Computed values

formula  space group  system  functional  remark  result  expt.
3C-carborundum  -  uniaxial [110] strain of -2.4%  DFT-PBEsol  -  m$_e$* 0.29 m_e  unstrained SiC (zincblende, F-43m): electron mass = 0.31 m_e
bcc wolfram  -  -  DFT-PBE  -  bulk modulus 306 GPa  bulk modulus = 311 GPa (bcc, single crystal, 300 K, adiabatic)
cubic trilithium antimonide  Fm$\bar{3}$m  -  PBEsol+D3  -  harmonic average of the effective mass of holes over crystal directions 0.272 m_e  -
zinc blende mercury(II) selenide  F$\bar{4}$3m  at a pressure of 6 GPa  DFT-r2SCAN  -  atomic volume 27.0 Å³/atom  HgSe (F-43m) at ambient pressure: volume = 28.15 Å³/atom (diffraction)
tetragonal RuIrGeTi  P4mm  -  DFT-PBEsol  -  enthalpy of formation -0.51 eV atom⁻¹  -
tetragonal intermetallic TiTaW$_2$  P4mm  -  DFT-PBEsol  -  bulk modulus 220 GPa  -
trigonal strontium magnesium antimonide (SrMg$_2$Sb$_2$)  P$\bar{3}$m1  -  PET-OMAD-S (machine-learned potential)  without LO-TO splitting  maximum zone-center phonon frequency (no LO-TO splitting) 233 cm-1  -
Sr3Ag  Pm-3m  -  DFT-PBE  -  computed band gap 0.00 eV  -
tetragonal intermetallic RuCuTi$_2$  P4/mmm  -  DFT-PBEsol  -  lowest zone-center optical phonon frequency (negative if imaginary) 146.0 cm-1  -
tetragonal ordered Sc$_{0.5}$In$_{0.5}$N  P$\bar{4}$m2  under biaxial strain of +1% in the (001) plane  GW (G0W0 from PBE)  -  computed band gap 2.12 eV  -
trigonal hafnium tungsten nitride (HfWN)  P3m1  -  DFT-PBEsol  without LO-TO splitting  maximum zone-center phonon frequency (no LO-TO splitting) 577 cm-1  -
tetragonal ordered AlAs$_{0.5}$Sb$_{0.5}$  P$\bar{4}$m2  at a pressure of 2 GPa  DFT-r2SCAN  -  m$_e$* 0.21 m_e  -
hexagonal ordered Mg$_{0.5}$Zn$_{0.5}$Se  P6$_3$mc  -  DFT-PBEsol  -  enthalpy of formation -0.92 eV atom⁻¹  -
α-GeTe  R3m  -2% uniaxial strain along [1-100]  PBEsol0  -  computed direct band gap 1.631 eV  -
hexagonal intermetallic TiMoCo$_6$  P$\bar{6}$m2  -  DFT-r2SCAN  without LO-TO splitting  maximum zone-center phonon frequency (no LO-TO splitting) 316 cm-1  -
tetragonal titanium zirconium carbide (Ti$_2$ZrC$_3$)  I4/mmm  -  LDA (VWN)  -  mean density of states in a window of roughly ±0.2 eV centred on E$_F$ 0.143 states/eV per atom  -